DFT results

1. monoclinic Ta2Hf3N5 (No. 12), +3.6% biaxial strain in the (001) plane: PET-MAD-S 1.6 (machine-learned potential) energy relative to the unstrained cell 38.80 meV/atom, mean in-plane stress, positive in tension 15.18 GPa
2. Mo2IrCo5 (Amm2), +2.25% shear strain between [010] and [100]: r2SCAN meta-GGA reflectance at 589 nm 67.83 %, refractive index at 193 nm 0.960
3. rhombohedral In7NAs3Sb3 (No. 160): MACE-MPA-0 (machine-learned potential) lowest optical phonon at the zone centre (negative if imaginary) 17.93 cm⁻¹
4. Hg2Zn2Se3Te (C2): DFT (PBEsol) density 6.951 g/cm³, mean distance to the nearest neighbour 2.523 Å, lattice constant a 13.25 Å, lattice constant b 6.005 Å, lattice constant c 6.012 Å, β of the conventional cell 116.5 °
5. hexagonal GaTlSSe (No. 186): rev-vdW-DF2 (remark: doubtful: the gap is so narrow that the bands may be crossed or inverted) calculated band gap 0.0 eV
6. orthorhombic Sn4Pd (No. 68): MS-PBEl volume 24 Å³ per atom; vs measured: volume = 23.55 Å³/atom (diffraction)
7. tetragonal MoCe2O6 (No. 121): PBEsol+SOC magnetic moment 0.2 μB per atom
8. PbSi4 (Imm2), on the lattice of SnSi4: DFT (PBEsol) shear modulus (Hill average) 43.41 GPa, Young's modulus (Hill average) 110.6 GPa, Poisson's ratio (Hill average) 0.274, longitudinal speed of sound in a polycrystal 5.436 km/s, transverse speed of sound in a polycrystal 3.035 km/s, elastic Debye temperature 356.2 K